DFT results

Formula & Symmetry & System & Functional & Theoretical band gap E$_{g}$ [eV] & expt. \\
\hline
K$_{4}$ZnP$_{2}$ (potassium zinc phosphide) & R$\bar{3}$m, rhombohedral & +0.5% biaxial strain in the (0001) plane & HSE06@PBE & 1.55 & - \\
copper silver sulfide & Cmcm, orthorhombic & +1.2% uniaxial strain along [100] & r²SCAN & 0.59 & unstrained AgCuS (room-temperature orthorhombic (beta), Cmc21): band gap = 0.9 eV (optical diffuse reflectance) \\
CaTiO$_{2}$Te & P4/mmm, tetragonal & - & HSE06 & 1.64 & - \\
intermetallic CoFePt$_{2}$Ni$_{4}$ & Pmmm, orthorhombic & - & PBEsol & 0.00 & - \\